With hybrid DFT (HSE06), we obtain for YBiCl6 (P-6) a theoretical band-gap energy of 4.31 eV.

Calculations on alpha-LiFeO2-type lithium indium oxide with DFT (r2SCAN) yield an atomic volume of 10.9 A^3/atom.

With DFT (PBEsol), we obtain for LaPtCd₂ (No. 63) (compare: mixture) a PBEsol equilibrium volume of 22.53 A^3/atom and a PBEsol formation enthalpy ΔH_f at 0 K of -0.674 eV/atom.

Calculations on MgCoGe (No. 62) with derived from the RPA on formation and cohesion (on PBEsol's orbitals) yield a RPA formation energy per Mg atom of -0.82 eV.

Calculations on niobium oxydichloride (No. 14) with LAK yield a theoretical E_g,dir − E_g (LAK) of 0.12 eV.

With hybrid DFT (HSE06), we obtain for thallium(I) tetrafluoroborate (No. 141) a theoretical band-gap energy of 7.17 eV.

Calculations on Mn₄FeCo₁₀Ge₅ (No. 87) with DFT (r2SCAN) yield an atomic volume of 11.5 A^3/atom.

Calculations on RbCuMnSe2 (I-4m2) with DFT (r2SCAN) yield a crystal density of 5.00 g/cm3, a ΔE vs. competing phases of -17 meV/atom and an atomisation energy per atom of 3.55 eV/atom.

Calculations on Ag3MnO4 (P-43n) with r²SCAN+U yield a crystal density of 6.58 g/cm3.

With DFT (r2SCAN), we obtain for YHfF₇ (No. 63) a theoretical band-gap energy of 7.16 eV.

Calculations on Nb₂Ni₂RuSi₄ (No. 64) with DFT (PBE) yield a ΔE_f of -0.59 eV/atom.

With r²SCAN+rVV10, we obtain for Y₃SnBr₅ (No. 12) a total magnetic moment per atom of 0.00 Bohr magnetons per atom.

Calculations on half-Heusler LiMnAs with DFT (r2SCAN) yield a maximum local magnetic moment of 4.16 μB, a magnetization of 0.00 T and an energy of the lowest non-ferromagnetic order relative to the ferromagnetic state of -182 meV per magnetic atom. As measured, LiMnAs (P4/nmm) has an ordered moment of 3.72 μB (for Mn, at 1.6 K, by neutron diffraction, on a powder).

With DFT (PBE), we obtain for U3HfSb5 (P63/mcm) a total magnetic moment per atom of 0.87 Bohr magnetons per atom.

Calculations on GaAlN₂ (No. 156) with DFT (r2SCAN) yield a crystal density of 4.75 g/cm3, a ΔE vs. competing phases of 8 meV/atom and an atomisation energy per atom of 5.14 eV/atom.

Calculations on Na₂LiCuS₂ (No. 72) with DFT (PBE) yield a total magnetic moment per atom of 0.00 Bohr magnetons per atom.

Calculations on NaBaBi (No. 189) with r²SCAN+rVV10 yield a total magnetic moment per atom of 0.00 Bohr magnetons per atom.

Calculations on V₂Zn₄O (No. 164) with DFT (r2SCAN) yield a ΔE_f of -0.66 eV/atom.

Calculations on Gd₃SnC (No. 221) with DFT (r2SCAN) yield a crystal density of 8.27 g/cm3, a ΔE vs. competing phases of -84 meV/atom, an atomisation energy per atom of 5.27 eV/atom and an electronic DOS g(E_F) of 0.30 per eV per atom.

With hybrid DFT (HSE06), we obtain for CsRb2TaS4 (P213) a total magnetic moment per atom of 0.00 Bohr magnetons per atom.

Calculations on Sr2MgBi2 (Cmc21) with hybrid DFT (HSE06) yield a theoretical band-gap energy of 1.01 eV.

Calculations on Cs₂VBr₄ (No. 74) with r²SCAN+U yield a total magnetic moment per atom of 0.00 Bohr magnetons per atom.

Calculations on potassium ferrite (No. 33) with PBE+U yield a total magnetic moment per atom of 0.00 Bohr magnetons per atom.

With r²SCAN+rVV10, we obtain for RbTaF₅ (No. 15) a maximum local magnetic moment of 0.33 μB, a magnetization of 0.00 T and an energy of the lowest non-ferromagnetic order relative to the ferromagnetic state of -19 meV per magnetic atom.

Calculations on Rb₂CoO₃ (No. 63) with r²SCAN+U yield a maximum local magnetic moment of 2.85 μB, a magnetization of 0.00 T and an energy of the lowest non-ferromagnetic order relative to the ferromagnetic state of -314 meV per magnetic atom.

Calculations on K4PtAu2 (R-3m) with hybrid DFT (HSE06) yield a ΔE_f of -0.09 eV/atom.

With r²SCAN+rVV10, we obtain for Si₄BiAs₅ (No. 164) a ΔE_f of -0.04 eV/atom.

With DFT (r2SCAN), we obtain for NaTlMnO₄ (No. 164) a total magnetic moment per atom of 0.14 Bohr magnetons per atom.

With DFT (r2SCAN), we obtain for Ba2Ga3SiH3 (P3m1) a ΔE_f of -0.53 eV/atom.

With hybrid DFT (HSE06), we obtain for Na₂AuSb (No. 63) a theoretical band-gap energy of 0.66 eV.

With PET-MAD, we obtain for TlNbWO₆ (No. 46) (temperature: 1200) a mean linear thermal expansion coefficient from 300 to 1200 K by molecular dynamics with a universal interatomic potential of 3.5 10⁻⁶/K.

With DFT (PBEsol), we obtain for C15 titanium diberyllide a total magnetic moment per atom of 0.36 Bohr magnetons per atom.